Computed values

Within DFT-HSE06, NbPt2Co (P4/mmm) (remark: without LO-TO splitting) is found to have a highest zone-center phonon of 187 cm⁻¹.
Within PET-OMat-S (machine-learned potential), Ti6Si2BC (C2/m, #12) (remark: without LO-TO splitting) is found to have a highest zone-center phonon of 617 cm⁻¹.
Within DFT-PBEsol, Fr3KBr4 (Cmmm, #65) (remark: without LO-TO splitting) is found to have a highest zone-center phonon of 93 cm⁻¹.
CsPH (C2/m, #12) was studied in DFT-PBEsol (remark: without LO-TO splitting), where its highest zone-center phonon equals 2167 cm⁻¹.
Mo3MnAl2C2 (P3m1, #156) was studied in PET-OMat-S (machine-learned potential) (remark: without LO-TO splitting), where its highest zone-center phonon equals 620 cm⁻¹.
Na2Rb2TeSe (Imma, #74) was studied in MACE-MPA-0 (machine-learned potential) (remark: without LO-TO splitting), where its highest zone-center phonon equals 156 cm⁻¹.
Within DFT-PBEsol, anatase (titanium(IV) oxide) (remark: without LO-TO splitting) is found to have a highest zone-center phonon of 621 cm⁻¹. In the lab, it shows a highest zone-centre phonon of 639 cm⁻¹ (anatase, powder, Raman).
Mg2Hg3S4Se (I-4m2, #119) was studied in DFT-r2SCAN (remark: without LO-TO splitting), where its highest zone-center phonon equals 353 cm⁻¹.
KGeO2H (Cmcm, #63) was studied in DFT-PBEsol (remark: without LO-TO splitting), where its highest zone-center phonon equals 2066 cm⁻¹.
Within PET-OMat-S (machine-learned potential), Cs2Cu2CrTe4 (C2/m, #12) (remark: without LO-TO splitting) is found to have a highest zone-center phonon of 203 cm⁻¹.
Au4Ag2Cd3 (C2/m, #12) was studied in PET-OMAD-S (machine-learned potential) (remark: without LO-TO splitting), where its highest zone-center phonon equals 163 cm⁻¹.
Within SevenNet-l3i5 (machine-learned potential), Sb4SeTe5 (Imm2, #44) (remark: without LO-TO splitting) is found to have a highest zone-center phonon of 136 cm⁻¹.
Within DFT-r2SCAN, Co5Ni6Al (Immm) (remark: without LO-TO splitting) is found to have a highest zone-center phonon of 341 cm⁻¹.
KInI3 (R-3) was studied in DFT (LDA) (remark: without LO-TO splitting), where its highest zone-center phonon equals 133 cm⁻¹.
Within MACE-MPA-0 (machine-learned potential), ScCr5 (C2/m, #12) (remark: without LO-TO splitting) is found to have a highest zone-center phonon of 253 cm⁻¹.
C6H16Cu2N2O12 (P-1, #2) (under 0.5 GPa) was studied in HSE06+D3(BJ) (remark: without LO-TO splitting), where its highest zone-center phonon equals 3614 cm⁻¹.